C5H9CdClN2S3 (P-1): calculated and measured properties

Volume
- calculated, r²SCAN+rVV10: 13.13 Å³/atom
- experiment: 13.96 Å³/atom (293 K, diffraction)